Calculated properties

According to r2SCAN+D3, Zr2Ga (space group I4/mcm) has a formation energy of -0.5 eV/atom. Experimentally, it has a formation enthalpy of -160.2 kJ/mol (powder, high-temperature direct synthesis calorimetry).